Formula & Space group & Case & measured & Functional & Remark & Highest zone-center phonon frequency [cm-1] \\
\hline
Ag2CdGeSe3Te & Cm & +1.6% biaxial strain parallel to (010) & - & vdW-DF2 & without LO-TO splitting & 210 \\
S3Ti & Cmcm & - & S3Ti (monoclinic, P21/m): highest zone-centre phonon 556 cm⁻¹ (300 K, Raman spectroscopy) & LDA & without LO-TO splitting & 544 \\
In3Ga2As2Sb3 & R3m & - & - & r2SCAN & without LO-TO splitting & 246 \\
AsBaIrO6 & P312 & - & - & MACE-MPA-0+D3(BJ) (machine-learned potential) & without LO-TO splitting & 649 \\
Hf2N3W2 & Imm2 & - & - & MACE-MPA-0 (machine-learned potential) & without LO-TO splitting & 501 \\
wurtzite InN & P63mc & +4.5% shear strain between [1-100] and [0001] & InN (F-43m): highest zone-centre phonon 457 cm⁻¹ (film, Raman scattering) & vdW-DF3-opt1 & without LO-TO splitting & 560 \\
BC4CuN4 & P-43m & - & - & r2SCAN+D4 & without LO-TO splitting & 2320 \\
AlN5Sc2Y2 & R3m & -2% [1-100] uniaxial strain & - & r2SCAN & without LO-TO splitting & 677 \\
AlZr2 & I4/mcm & +4.5% [100] uniaxial strain & - & EAM (force field) & without LO-TO splitting & 351 \\
rock-salt CdS & Fm-3m & - & CdS (F-43m): highest zone-centre phonon 246 cm⁻¹ (film, 4.1 nm, 100 K, in situ resonant Raman) & PBEsol & without LO-TO splitting & 142 \\
Ca3Y & Pm-3m & - & - & PET-MAD-S 1.6 (machine-learned potential) & without LO-TO splitting & 180 \\
C2GaInMn6 & Fm-3m & +2% [001] uniaxial strain & - & PET-OMat-S (machine-learned potential) & without LO-TO splitting & 661 \\